compound & space group & case & theory & remark & result & expt. \\
\hline
Pt2HgSe3 & P-3m1 & - & DFT-LDA & - & density of states within about 0.4 eV of the Fermi level 0.185 states/eV per atom & - \\
VAlBi(0001) & P3_112, trigonal & t_film = 12.1 Å & WC & doubtful: it includes the strain energy of another functional's geometry & surface energy 0.85 J/m2 & - \\
Ta2VC3 & P-3m1, trigonal & - & MACE-MPA-0 (machine-learned potential) & - & elastic constant C44 222.9 GPa; Poisson's ratio (Hill average) 0.248; longitudinal speed of sound in a polycrystal 7.085 km/s; transverse speed of sound in a polycrystal 4.103 km/s; elastic Debye temperature 619.0 K & - \\
15R-silicon carbide & - & P_Si defect (site 3 of 5), 1-in-20 replacement & HSE & - & calculated widest gap near the Fermi level 2.591 eV; calculated gap between filled and empty levels 0.000 eV & undoped SiC (15R, R3m): band gap 3.0 eV (indirect) \\
LiAgF2 & P4/mmm, tetragonal & - & SevenNet-0 (machine-learned potential) & - & volume 12.5 Å³/atom & - \\
carbon dioxide & - & slab cut parallel to the (0001) plane, approximately 8 Å thick & HSE06@PBE & - & calculated smallest direct gap 7.747 eV & - \\
PdAuSn2 & P-3m1 & - & PET-OMat-S (machine-learned potential) & - & volume 22.2 Å³/atom & - \\
ordered Na0.75Li0.25F & Pm-3m, cubic & - & PBE+D3(BJ) & doubtful: it includes the strain energy of another functional's geometry & energy of mixing from LiF and NaF in the Fm-3m structure 51.39 meV/atom & - \\
InGaAlAs3 & Imm2 & (010) surface, 6.2 Å film & RPBE & - & electron affinity 4.57 eV & - \\
ordered HfSe0.75S1.25 & Cm, monoclinic & ultrathin sheet, 2 ML & HSE06@PBE & - & calculated band gap 1.49 eV & - \\
WO2 & - & (110) film, about 10 Å thick & DFT-LDA & - & density of states within about 0.2 eV of the Fermi level 0.341 states/eV per atom & - \\
alpha-quartz silica(0001) & P3_121, trigonal & t_film = 7.4 Å & BLYP & doubtful: it includes the strain energy of another functional's geometry & surface energy 2.12 J/m2 & SiO2 (quartz, P3121): mean surface energy 0.78 J/m² (powder) \\
breithauptite (NiSb) & P63/mmc & - & PET-OMat-S (machine-learned potential) & - & formation energy -0.26 eV/atom & formation enthalpy -65.3 kJ/mol, or -0.338 eV/atom \\
δ′-dititanium nitride(001) & - & t_film = 8.8 Å & r²SCAN & - & density of states within about 0.2 eV of the Fermi level 0.487 states/eV per atom & - \\
CuAu-ordered In0.5Ga0.5Sb & - & - & DFT-LDA & - & highest zone-centre vibration of the computed cell 204.3 cm⁻¹; energy of mixing from InSb and GaSb in the F-43m structure 15.49 meV/atom & - \\
Mg2ZnO3 & P-3m1, trigonal & - & GGA-PBEsol & - & calculated band gap 3.09 eV & - \\
PdNi & R-3m, rhombohedral & Co_Ni defect, 1-in-16 replacement & SCAN & doubtful: it includes the strain energy of another functional's geometry & substitution energy 0.18 eV & - \\
NaInSe2(11-20) & R-3m, rhombohedral & t_film = 5.9 Å & GGA-PBEsol & - & ionization potential 4.69 eV & - \\
ZnWO4 & P2/c & (010) surface, 11.4 Å film & MS2 & doubtful: it includes the strain energy of another functional's geometry & surface energy 0.42 J/m2 & - \\
Sc2AsPO8 & I-4m2, tetragonal & - & GGA-PBE & - & lattice constant a 6.751 Å; lattice constant c 5.989 Å & - \\
Sc2AlN3(001) & C2/m, monoclinic & t_film = 17.7 Å & r²SCAN & - & electron affinity 2.65 eV & - \\
BiSbSe3 & R3m, rhombohedral & ultrathin sheet, 2 ML & DFT-LDA & - & electron affinity 5.10 eV & - \\
MgZn5O6 & Cm, monoclinic & - & PW91 & - & calculated widest gap near the Fermi level 1.089 eV; calculated gap between filled and empty levels 1.089 eV & - \\
fcc calcium(110) & - & t_film = 9.8 Å & r²SCAN & - & work function 2.87 eV & Ca (Fm-3m): work function 2.87 eV \\